Computed values

[PBEsol] HfO₆PtSr₂ [C2/m, No. 12]: cell volume per atom = 12.8 A^3/atom
[HSE06] MgCd3Zn2S6 [P3m1]: cell volume per atom = 23.2 A^3/atom
[r2SCAN] Ba5Ga5Si [P-6m2]: cell volume per atom = 30.1 A^3/atom
[PBEsol] MoRh6Ga [P4/mmm]: cell volume per atom = 13.7 A^3/atom
[HSE06] Hg₂MgS₃ [Cm, No. 8]: cell volume per atom = 24.8 A^3/atom
[TPSS] B₆MgTi₂ [P6/mmm, No. 191]: cell volume per atom = 8.7 A^3/atom
[r2SCAN] scheelite-type LuVO4 [I41/a], +2.4% uniaxial strain along [100]: cell volume per atom = 11.5 A^3/atom; vs measured: unstrained LuVO4 (I41/amd): volume 12.80 Å³/atom (298 K, diffraction)
[r2SCAN] Pt4Rh [I4/m]: cell volume per atom = 15.0 A^3/atom